Simulation summary

| crystal | symmetry | experimental value | functional | result |
|---|---|---|---|---|
| TiVAs2 | P-3m1 | - | DFT-r2SCAN | energy of formation -0.85 eV per atom |
| RbScTe2 | R-3m | - | DFT-HSE06 | theoretical least direct gap 2.28 eV |
| TlCaI3 | Cmcm | - | HSEsol | energy of formation -1.35 eV per atom |
| NiRuO3(OH) | Pm | - | r2SCAN+U | density 5.01 g/cm³; energy above competing phases 40 meV/atom |
| KNbBr6 | F-43m | - | DFT-r2SCAN | density 3.48 g/cm³; energy above competing phases 11 meV/atom; cohesive energy 3.18 eV/atom |
| PbNb(BF4)F6 | P1 | - | r2SCAN+rVV10 | volume 13.8 Å³ per atom |
| LiNi2AlO4 | Cmmm | - | DFT-r2SCAN | density 5.19 g/cm³; energy above competing phases 1 meV/atom; cohesive energy 5.30 eV/atom |
| CoMn2O4 | Cm | - | r2SCAN+U | volume 10.8 Å³ per atom |
| Ca3Mn3SnGe2 | P4/nmm | - | r2SCAN+rVV10 | energy of formation -0.59 eV per atom |
| KTl3CuCl5 | Amm2 | - | r2SCAN+rVV10 | energy of formation -1.29 eV per atom |
| chalcopyrite MgSiAs2 | I-42d | band gap = 1.83 eV | DD-r2SCANH with spin-orbit coupling | theoretical band gap 2.00 eV |
| BaTe | F-43m | BaTe (NaCl type (B1), Fm-3m): formation enthalpy = -266 kJ/mol, or -1.38 eV/atom (298 K) | DFT-r2SCAN | energy of formation -1.79 eV per atom |
| HgBrF | Pnma | - | DFT-r2SCAN | net moment 0.00 μB per atom |
| rock-salt EuSe | - | band gap = 1.8 eV (NaCl structure, 4f7 to 4f6(5d6s) gap) | DFT-HSE06 | theoretical band gap 0.95 eV |
| TlYZr3S8 | R-3m | - | r2SCAN+rVV10 | volume 28.5 Å³ per atom |
| LaIrBeH | P4/nmm | - | DFT-r2SCAN | net moment 0.00 μB per atom |